First-principles data

SCAN+rVV10 run on Cs₂InP (Amm2) finished: calculated band gap = 0.3 eV
PBEsol run on LaRhAsF (P4/nmm) (remark: without LO-TO splitting) finished: ω_max(Γ) = 266 1/cm
PET-OMAD-S (machine-learned potential) run on Li3NbSe3Te (R3m) finished: Voigt–Reuss–Hill shear modulus = 5.15 GPa, Hill Young's modulus E_H = 12.90 GPa, elastic modulus C11 = 17.59 GPa, elastic modulus C12 = 5.42 GPa, elastic modulus C13 = 6.26 GPa, elastic modulus C33 = 9.89 GPa
PBEsol run on φ-AgIn₂ (I4/mcm), -1.5% biaxial strain in the (110) plane finished: mean atomic volume = 22 A^3/atom; vs lab value: unstrained AgIn2 (I4/mcm): volume 22.17 Å³/atom (diffraction)
HSE06 run on CaLa₂Ga₃ (P4/mmm) finished: formation energy from the elements = -0.5 eV per atom
HSEsol run on In₄HgSeTe₂ (P2/m), at 4 GPa (remark: doubtful: differences from other cells or methods may come from unequal k-meshes, smearings or other settings) finished: density of states within about 0.2 eV of the Fermi energy = 0.316 states/eV per atom
PBEsol run on ZrSn7O16 (P1) (remark: doubtful: the cell isn't fully relaxed) finished: mean clamped-ion dielectric constant = 5.540, long-wavelength refractive index n_∞ averaged over polarisation directions = 2.354
CHGNet 0.3.0 (machine-learned potential) run on WO₃ (Pbcn), +1% uniaxial strain along [100], other dimensions held finished: elastic strain energy = 1.187 meV/atom, tension-positive uniaxial stress = 2.211 GPa
MACE-MPA-0 (machine-learned potential) run on LaBiScAlO₆ (R3) (remark: without LO-TO splitting) finished: ω_max(Γ) = 665 1/cm
r²SCAN run on TiNbAl₆ (C2/m) finished: mean atomic volume = 16 A^3/atom
r²SCAN run on In7N3Sb4 (R3), at 2 GPa finished: density of states within about 0.4 eV of the Fermi energy = 0.200 states/eV per atom
DD-RSH-CAM run on SrCaMgAsSb (Cmc2₁) finished: calculated band gap = 1.6 eV
PBEsol run on Ti3PbB (Pm-3m) finished: Poisson's ratio (Hill) = 0.242, aggregate compressional wave velocity V_P = 5.691 km/s, polycrystalline transverse sound velocity = 3.320 km/s, Debye characteristic temperature from elastic data = 435.7 K
TM run on Mg₂PH (R3̄m) finished: formation energy from the elements = -0.4 eV per atom
AFQMC run on Al2NP (P-4m2) finished: energy of cohesion = 4.808 eV per atom
PBEsol run on Y₂Fe₂CSi₂ (C2/m), at 3 GPa (remark: without LO-TO splitting) finished: ω_max(Γ) = 892 1/cm
GFN1-xTB (tight binding) run on Be₂SeTe (I4̄2d) finished: mean atomic volume = 19 A^3/atom
LDA run on ScAl5N6 (P31m) (remark: doubtful) finished: directionally averaged hole effective mass (harmonic mean) = 1.212 m₀
LDA run on SiGe (Fmmm), at 2 GPa finished: mean atomic volume = 22 A^3/atom
BEEF-vdW run on CuAu-ordered InGaP₂ finished: alloy formation enthalpy from the F4̄3m parent compounds InP and GaP = 26.44 meV/atom
SevenNet-l3i5 (machine-learned potential) run on SrHfPt (P4/nmm) finished: bulk elastic modulus = 59 GPa
mTASK run on YInGe2O7 (C2), +2% biaxial strain in the (001) plane finished: calculated direct gap E_g,dir = 4.919 eV
SOGGA run on CdGa2S3Se (P1) finished: directionally averaged hole effective mass (harmonic mean) = 0.413 m₀
PBEsol run on SrTaP₂O₈ (C2/m), -2% biaxial strain in the (001) plane (remark: without LO-TO splitting) finished: ω_max(Γ) = 1176 1/cm